DFT results

When Al substituting for Ga (5-fold site) in YPtGa3 (I-4m2) (1 in 15) is calculated with GGA-PBEsol, the density of states within about 0.4 eV of the Fermi level is 0.389 states/eV per atom.

We ran GGA-PBEsol on α-MnTe (No. 194) and found that its density of states within about 0.4 eV of the Fermi level is 0.198 states/eV per atom and its largest spin moment on one atom is 4.109 μB. Experiment gives it an ordered moment of 4.8 μB (hexagonal NiAs type, for Mn, neutron diffraction).

We ran DFT-LDA on trigonal TaWS2Se2 (No. 156) and found that its density of states within about 0.4 eV of the Fermi level is 0.367 states/eV per atom.

When chalcopyrite MgGeAs2 is calculated with r2SCAN meta-GGA, the volume is 24.7 Å³/atom.